DFT results

MoPt₃P₅ in P3m1, #156 was studied in r2SCAN+rVV10 (remark: the magnetic order is undecided), where its largest atom-resolved magnetic moment equals 0.86 Bohr magnetons, its μ0M equals 0.08 T, its modulus of the electron spin polarization P(EF) equals 0.00 % and its energetic preference for ferromagnetism over the lowest-lying alternative ordering equals 1 meV per magnetic atom. MnCoB₂ in Pmc2₁, #26 was studied in r²SCAN, where its largest atom-resolved magnetic moment equals 2.19 Bohr magnetons, its μ0M equals 0.84 T, its modulus of the electron spin polarization P(EF) equals 49 % and its energetic preference for ferromagnetism over the lowest-lying alternative ordering equals 48 meV per magnetic atom. Measurements on Co0.5Mn0.5B (alloy, Pnma) find a saturation moment per atom of 0.4245 μB (VSM). Within r2SCAN+rVV10, Mg2CrO3(OH)2 in Pbcm is found to have a largest atom-resolved magnetic moment of 1.38 Bohr magnetons and a μ0M of 0.00 T. NbF₄ in I4/mmm, #139 was studied in r2SCAN+rVV10, where its largest atom-resolved magnetic moment equals 0.41 Bohr magnetons, its μ0M equals 0.00 T and its energetic preference for ferromagnetism over the lowest-lying alternative ordering equals -95.8 meV per magnetic atom. RuIrO₃ in P1, #1 was studied in r²SCAN, where its largest atom-resolved magnetic moment equals 0.61 Bohr magnetons, its μ0M equals 0.00 T and its modulus of the electron spin polarization P(EF) equals 1 %. CuZnNiO₃ in Cmcm, #63 was studied in r2SCAN+U, where its largest atom-resolved magnetic moment equals 1.66 Bohr magnetons and its μ0M equals 0.00 T. Within r²SCAN, Co₄Sn₅ in P2/m, #10 (remark: the magnetic order is undecided) is found to have a largest atom-resolved magnetic moment of 1.97 Bohr magnetons, a μ0M of 0.39 T, a modulus of the electron spin polarization P(EF) of 48 % and an energetic preference for ferromagnetism over the lowest-lying alternative ordering of 0.0 meV per magnetic atom. Sc₃VFe₅ in C2/c, #15 was studied in r²SCAN, where its largest atom-resolved magnetic moment equals 2.50 Bohr magnetons, its μ0M equals 0.51 T and its modulus of the electron spin polarization P(EF) equals 30 %.